Computed values

GaAlTeSe in Fmmm, #69; r2SCAN+D4; magnetic moment per atom: 0.00 μ_B/atom
Sc2NbSb2 in P4/nmm, #129; r2SCAN+rVV10; cell volume per atom: 22.7 Å³/atom
BaLa2O4 in Fd-3m; PBE; cell volume per atom: 20.8 Å³/atom
C15 ZrFe2 in Fd-3m, #227; r2SCAN; cell volume per atom: 14.9 Å³/atom; vs lab value: volume 14.83 Å³/atom (diffraction)
RbMgH3 in Pm-3m; HSE06; calculated smallest direct gap: 5.46 eV
Ag2PdTiO6 in C2/m, #12; rev-vdW-DF2; D_calc: 5.71 g cm⁻³; signed distance to the hull of all other phases (positive above): 201 meV per atom
Ac2MgSiAs in P4/nmm, #129, (111) face; r2SCAN; γ_surf: 0.67 J m-2
Na3TaTe4 in I-43m, #217; r2SCAN+rVV10; D_calc: 5.00 g cm⁻³; cohesive energy (E_coh): 3.46 eV/atom
Cs2Pd3P2 in P-3m1; r2SCAN+rVV10; enthalpy of formation: -0.15 eV/atom
LaThB2C2 in P2/m; r2SCAN; D_calc: 7.18 g cm⁻³; cohesive energy (E_coh): 6.75 eV/atom; N(EF): 0.385 per eV per atom
NiCu2Zn in P4/mmm, #123, (111) face; RPBE; E_ads(C) from RPBE: 3.39 eV; RPBE adsorption energy of CH3: 0.99 eV; RPBE adsorption energy of C relative to that of CH3: 2.41 eV
B-segregated Σ5(310) GB in Mo; our DFT code (PBE); grain boundary energy (GBE): -0.012 J m-2; segregation energy of the most weakly bound solute: -3.38 eV; grain-boundary expansion eGB: 0.388 Å
Cd(OH)2·2H2O in C2/m, #12; r2SCAN+rVV10; cell volume per atom: 8.2 Å³/atom
sodium-doped Cu2O with a dopant concentration of 10^15 cm⁻³, annealed at 500 °C after growth at 500 °C, an anion share of 0.6 and a hydrogen partial pressure of 10^−2 bar; VASP (PBEsol) (remark: hydrogen from H2 or its compound with the anion, whichever gives it the lower chemical potential); acceptor transition level relative to the VBM: 0.145 eV; decimal logarithm of the compensation charge density in cm⁻³: 12.75
CsPt in P63/mmc, #194, (20-21) face; PBE; γ_surf: 0.33 J m-2
copper(I) tetrathiophosphate in P-43m, #215; r2SCAN; magnetic moment per atom: 0.00 μ_B/atom
0.9 µm of Ga2AsP, doped to 1.5e16 cm⁻³; PBEsol; formation energy relative to the binaries: 8.4 meV per atom
GeO in Pca21; r2SCAN+D4; magnetic moment per atom: 0.00 μ_B/atom
Rb10Cd2O7 in P-1; r2SCAN; enthalpy of formation: -1.16 eV/atom
ThRu3B2 in P6/mmm, #191, (20-21) face; r2SCAN+rVV10; γ_surf: 2.49 J m-2
KNaO in P4/nmm, #129, (001) face; HSE06, with the vacuum from r2SCAN+rVV10; HSE06 ionization potential: 2.51 eV; electron affinity χ of the lowest-energy surface calculated with HSE06: -1.78 eV
Sc3Si5/Si interface with 1/3 ML Al in plane 1 and a doping concentration of 1 × 10²⁰ cm⁻³; our DFT code (PBE); Schottky barrier height for electrons: 0.268 eV; work per unit area to separate the interface into two free surfaces: 2.60 J m-2; depth at which the Fermi level lies in the slab's own bands: 0.00 eV; log10 of the p-type specific contact resistivity: -8.14 Ω cm²
sulvanite-type copper tantalum selenide in P-43m, #215; DD-r2SCANH with spin-orbit coupling; calculated bandgap: 2.66 eV; vs lab value: band gap 2.35 eV (sulvanite)
Ho2RhSi3 in P63/mmc, #194; r2SCAN (remark: 4f moments left out); magnetic moment per atom: 0.00 μ_B/atom